Simulation summary

With LDA (VWN), we obtain for the niobium selenide NbSe₂ (R3̄m, no. 166) a density of states within about 0.2 eV of the Fermi level of 0.594 states/eV per atom and a mean Fermi velocity of 4.737 10⁵ m/s.
With PET-OMAD-S+D3(BJ) (machine-learned potential), we obtain for the gallium aluminum arsenide Ga₂AlAs₃ (Imm2, no. 44) (-2% biaxial strain in the (001) plane) a lowest optical phonon at the zone centre (negative if imaginary) of 65.49 cm⁻¹.
Calculations on NaPbZrNbO6 (F-43m) with SevenNet-0 (machine-learned potential) yield a lowest optical phonon at the zone centre (negative if imaginary) of -146.0 cm⁻¹.
Calculations on purple plague (AuAl2) (Fm-3m) (on the lattice of AuGa2) with LDA yield a bulk modulus of 102 GPa.
Calculations on Ga2Te3 (Cc) with mBJ yield a theoretical smallest direct gap of 1.102 eV.
With PBE, we obtain for the titanium chromium nitride Ti₂CrN₃ (P3̄m1, no. 164) (+4.5% uniaxial strain along [0001]) a volume of 9.6 Å³/atom.
With PBE, we obtain for the Al-Co-Ni compound AlCoNi (P3m1, no. 156) (on the lattice of FeCoNi) a magnetic moment of 0.42 μB/atom.
Experiment gives CdS (F-43m) at ambient pressure a band gap of 2.5 eV. Calculations on zinc blende CdS (F4̄3m, no. 216) (at 3 GPa) with r2SCAN yield a theoretical smallest direct gap of 1.435 eV.
With PBE, we obtain for Sr2HfZrO6 (I4/m) (-1.5% biaxial strain in the (001) plane) a lattice constant a of 5.710 Å, a lattice constant c of 8.433 Å, a density of 6.534 g/cm³, a mean distance to the nearest neighbour of 2.183 Å, a shortest distance from O to its first shell of neighbours of 2.067 Å and a longest distance from O to its first shell of neighbours of 2.119 Å.
Calculations on the lead molybdenum tungsten oxide Pb₂MoWO₈ (I4̄, no. 82) (-3% uniaxial strain along [110], other dimensions held) with PET-OMat-S (machine-learned potential) yield an energy relative to the unstrained cell of 5.746 meV/atom and a uniaxial stress, positive in tension of -4.130 GPa.
Calculations on CuAu-ordered Ga₀.₅Al₀.₅N with LDA yield a formation energy of -1.29 eV/atom.
Experimentally, unstrained CuGaSe2 (I-42d) has a volume of 21.76 Å³/atom (293 K, diffraction). Calculations on the copper gallium selenide CuGaSe₂ (Pmn2₁, no. 31) (-1% biaxial strain in the (100) plane) with PBEsol yield a volume of 22.0 Å³/atom.